Simulation summary

At the revTPSS level, CoPtNi2Si4 (space group P21/m) (remark: doubtful: it includes the strain energy of another functional's geometry) shows a formation energy of -0.61 eV/atom.
According to r²SCAN+D4, Mg<sub>2</sub>SbS<sub>2</sub> (space group P6<sub>3</sub>/mmc, no. 194) has a formation energy of -0.68 eV/atom.
According to r²SCAN, ZrSiN<sub>2</sub>O (space group Cc, no. 9) has a formation energy of -1.99 eV/atom.
According to WC, ZnS (zinc sulfide) (space group P6<sub>3</sub>/mmc, no. 194) (remark: doubtful: it includes the strain energy of another functional's geometry) has a formation energy of -0.53 eV/atom. In experiments on ZnS (sphalerite, F-43m), the formation enthalpy is -202.9 kJ/mol (298 K).
According to GGA-PBEsol, Ge4SeTe3 (space group C2/m) has a formation energy of -0.13 eV/atom.
At the PET-OMAD-S (machine-learned potential) level, Si3C2Ge (space group P3m1) shows a formation energy of 0.16 eV/atom.
At the GGA-PBEsol level, SrAl2PbO6 (space group R32) shows a formation energy of -2.41 eV/atom.
According to GGA-PBE, MnRe$_{11}$C$_4$ (space group Amm2) has a formation energy of 0.18 eV/atom.
According to r²SCAN+D3(BJ), InTe (indium monotelluride) (space group R3m, no. 160) (remark: doubtful: it includes the strain energy of another functional's geometry) has a formation energy of -0.45 eV/atom. In experiments on InTe (I4/mcm), the formation enthalpy is -17.2 kcal/mol (298 K).
According to GGA-PBEsol, Cd<sub>2</sub>Hg<sub>6</sub>S<sub>5</sub>Se<sub>3</sub> (space group P3m1, no. 156) has a formation energy of -0.27 eV/atom.
According to MACE-MPA-0 (machine-learned potential), ZrHfSi2 (space group Pmc21) has a formation energy of -0.89 eV/atom.
At the MS2 level, AgI (silver iodide) (space group Fm-3m, no. 225) shows a formation energy of -0.20 eV/atom. Experimentally, AgI (P63mc) has a formation enthalpy of -62 kJ/mol (at 298 K, from a thermochemical table).
At the PET-MAD-S 1.6 (machine-learned potential) level, Au2Ga2S3Se (space group Pm) shows a formation energy of -0.25 eV/atom.
According to SevenNet-l3i5+D3(BJ) (machine-learned potential), RbNaO8I2 (space group R-3m) has a formation energy of -0.78 eV/atom.
At the PBE+D3(BJ) level, Zr<sub>2</sub>P<sub>3</sub>I<sub>3</sub> (space group Pm, no. 6) shows a formation energy of -0.65 eV/atom.
According to GGA-PBE, Zn<sub>2</sub>SeTe (space group P3m1, no. 156) has a formation energy of -0.55 eV/atom.